Simulation summary

When monoclinic HfTaSe4 in P2/m, monoclinic is calculated with rSCAN (remark: doubtful: it includes the strain energy of another functional's geometry), the formation enthalpy is -1.20 eV per atom.
When PrCrC2 in P41 is calculated with DFT-PBE, the formation enthalpy is -0.03 eV per atom.
We ran WC on AlB2-type MgB2 in P6/mmm, hexagonal and found that its formation enthalpy is -0.14 eV per atom. Experimentally, it has a formation enthalpy of -0.192 eV/atom (298 K).
We ran DFT-PBEsol on trigonal MoW2O9 in P-3m1, trigonal and found that its formation enthalpy is -2.07 eV per atom.
We ran DFT (r2SCAN) on rhombohedral AlYSc2O6 in R3, rhombohedral and found that its formation enthalpy is -3.71 eV per atom.
When rhombohedral Sn2PbAu2In in R3m, rhombohedral is calculated with DFT-PBEsol, the formation enthalpy is -0.15 eV per atom.
We ran SCAN on tetragonal Pt2NBr in P-4m2, tetragonal (remark: doubtful: it includes the strain energy of another functional's geometry) and found that its formation enthalpy is 0.42 eV per atom.
When orthorhombic NiCoZnO4 in Imma, orthorhombic is calculated with DFT-PBE, the formation enthalpy is -1.09 eV per atom.
When hexagonal FeBiLa2O6 in P-6m2, hexagonal is calculated with DFT-PBE, the formation enthalpy is -2.32 eV per atom.
We ran rev-vdW-DF2 on trigonal PbGe2SiTe5 in P3m1, trigonal and found that its formation enthalpy is -0.06 eV per atom.
We ran DFT (LDA) on monoclinic SbAlN2 in Cm, monoclinic (remark: doubtful: it includes the strain energy of another functional's geometry) and found that its formation enthalpy is -0.63 eV per atom.
When rhombohedral MgCu2Si2O6 in R-3, rhombohedral is calculated with PBE+D4 (remark: doubtful: it includes the strain energy of another functional's geometry), the formation enthalpy is -1.85 eV per atom.
When WMoTe4 in P-6m2 is calculated with rev-vdW-DF2, the formation enthalpy is -0.12 eV per atom.
When trigonal Mg3Sb2 is calculated with r2SCAN+D3(BJ), the formation enthalpy is -0.48 eV per atom. When it is measured, the formation enthalpy is -68.1 kcal/mol.
We ran PBE+U on trigonal FeMgLiF6 in P-31c, trigonal and found that its formation enthalpy is -3.18 eV per atom.
When SrTiO3 in P4mm is calculated with RPBE (remark: doubtful: it includes the strain energy of another functional's geometry), the formation enthalpy is -2.95 eV per atom. Experiment gives SrTiO3 (Pm-3m) a formation enthalpy of -1671 kJ/mol (298 K, Kubaschewski's thermochemical tables).
When ZrNbSi2 in Pmmm is calculated with MACE-MPA-0 (machine-learned potential), the formation enthalpy is -0.42 eV per atom.
We ran PBE+U on monoclinic Ti2FeAgF11 in C2/m, monoclinic and found that its formation enthalpy is -3.15 eV per atom.
We ran SCAN on InLiO in P4/mmm (remark: doubtful: it includes the strain energy of another functional's geometry) and found that its formation enthalpy is -1.30 eV per atom.
When tetragonal CoFeMn in I4mm, tetragonal is calculated with MACE-MPA-0 (machine-learned potential), the formation enthalpy is 0.02 eV per atom.
We ran PBE+U on tetragonal V2Rb3CsF12 in P-4m2, tetragonal and found that its formation enthalpy is -3.18 eV per atom.
We ran PBE+D3(BJ) on orthorhombic Al2GaBN4 in Ama2, orthorhombic (remark: doubtful: it includes the strain energy of another functional's geometry) and found that its formation enthalpy is -0.97 eV per atom.
We ran rev-vdW-DF2 on orthorhombic InRbH2O2 in Amm2, orthorhombic and found that its formation enthalpy is -1.07 eV per atom.
When tetragonal PtGa2 in P4/mmm, tetragonal is calculated with DFT (LDA), the formation enthalpy is -0.26 eV per atom.
When NaBaZrBiO6 in F-43m is calculated with SevenNet-0 (machine-learned potential), the formation enthalpy is -2.19 eV per atom.
When orthorhombic PtGe is calculated with MS2 (remark: doubtful: it includes the strain energy of another functional's geometry), the formation enthalpy is -0.48 eV per atom. When it is measured, the formation enthalpy is -0.4705 eV/atom (direct synthesis calorimetry).
When trigonal Mo2NbTaC2 in P3m1, trigonal is calculated with PET-OMat-S (machine-learned potential), the formation enthalpy is -0.37 eV per atom.
When monoclinic MoSeTe in Pm, monoclinic is calculated with optB88-vdW, the formation enthalpy is -0.40 eV per atom.
We ran TPSS on orthorhombic MoHf3N4 in Imm2, orthorhombic (remark: doubtful: it includes the strain energy of another functional's geometry) and found that its formation enthalpy is -1.42 eV per atom.
We ran DFT-PBE on orthorhombic Co7Mn in Cmm2, orthorhombic and found that its formation enthalpy is 0.06 eV per atom.
When YSiGeNbSe8 in I-4m2 is calculated with RPBE (remark: doubtful: it includes the strain energy of another functional's geometry), the formation enthalpy is -0.48 eV per atom.
When monoclinic SnCO4 in C2, monoclinic is calculated with DFT-PBE, the formation enthalpy is -1.17 eV per atom.